[GGA-PBEsol] SrLaGaO4 (I4mm), -1% uniaxial strain along [110] (remark: without LO-TO splitting): highest-frequency Γ mode without LO–TO splitting = 666 cm⁻¹ [observed: unstrained SrLaGaO4 (alloy, I4/mmm): highest zone-centre phonon 663.2 cm⁻¹ (300 K, infrared reflectance fit)]
[GGA-PBE] ordered MgS₀.₂₅Te₀.₇₅ (P4̄m2, No. 115), (001) plane strained biaxially by +0.75%: out-of-plane strain ε_⊥ for the (001) orientation = -1.128 %
[SevenNet-l3i5 (machine-learned potential)] VMo2C3 (P-6m2): lowest optical phonon frequency at Γ (imaginary shown as negative) = 82.26 cm⁻¹
[GGA-PBEsol] CsKTeCl6 (F-43m): m_e* = 0.65 m_0
[GGA-PBE] ordered Sn₀.₀₆₂₅Ge₀.₀₆₂₅Si₀.₈₇₅ (P4̄2m, No. 111): enthalpy of formation = 0.0 eV atom⁻¹
[SevenNet-l3i5 (machine-learned potential)] Mg3CdS4 (P-6m2): atomic volume = 22 Å^3/atom
[GFN1-xTB (tight binding)] ordered Sn₀.₂₅Ge₀.₃₇₅Si₀.₃₇₅ (Cm, No. 8): arithmetic mean of the Voigt and Reuss shear moduli = 31.31 GPa, aggregate Young's modulus Y (VRH) = 82.29 GPa, Poisson's ratio (Voigt–Reuss–Hill average) = 0.314, empirical-model Hv = 4.728 GPa, aggregate compressional wave velocity V_P = 5.082 km s⁻¹, transverse acoustic velocity v_T in polycrystalline form = 2.646 km s⁻¹
[GGA-PBEsol] PbSi₃C₄ (Amm2, No. 38), atomic ordering with Pm symmetry: atomic volume = 12 Å^3/atom
[PBE+D3(BJ)] CdI2-type MgBr₂, +1% (0001) biaxial strain, out-of-plane dimension fixed: strain energy E_s = 1.064 meV/atom, mean in-plane stress (negative in compression) = 0.740 GPa
[HSE06@PBE] ordered Mg₂Sn₀.₅Si₀.₅O₄ (F4̄3m, No. 216), (001) plane strained biaxially by -2.4%: computed electronic band gap = 5.1 eV
[GGA-PBE] AgCuAl (I4mm), at 16 GPa: density of states within about 0.2 eV of the Fermi energy = 0.210 states/eV per atom, Fermi-surface average of v_F = 10.97 10⁵ m/s
[GGA-PBEsol] GeZr₂O₆ (C2, No. 5): D_calc = 3.786 g/cm3, average nearest-neighbor distance = 1.834 Å, lattice parameter a = 9.435 Å, lattice parameter b = 6.165 Å, unit-cell parameter c = 5.550 Å, β (conventional cell) = 107.5 °
[PET-MAD-S 1.6 (machine-learned potential)] hexagonal close-packed Pd (remark: without LO-TO splitting): highest-frequency Γ mode without LO–TO splitting = 216 cm⁻¹
[MACE-MPA-0 (machine-learned potential)] Pb₂ZrNbO₆ (lead zirconium niobium oxide) (R3m, No. 160): arithmetic mean of the Voigt and Reuss shear moduli = 33.76 GPa, aggregate Young's modulus Y (VRH) = 92.13 GPa, C11 = 185.1 GPa, C12 = 91.71 GPa, C13 = 79.61 GPa, C33 = 154.7 GPa
[PET-OMAD-S+D3(BJ) (machine-learned potential)] cubic SrTiO₃ (Pm3̄m, No. 221) (remark: without LO-TO splitting): highest-frequency Γ mode without LO–TO splitting = 543 cm⁻¹ [observed: highest zone-centre phonon 546.1 cm⁻¹ (cubic perovskite, single crystal, 300 K, FTIR reflectivity)]
[revPBE] Janus SnSSe (P3m1, No. 156): computed E_g (direct) = 0.890 eV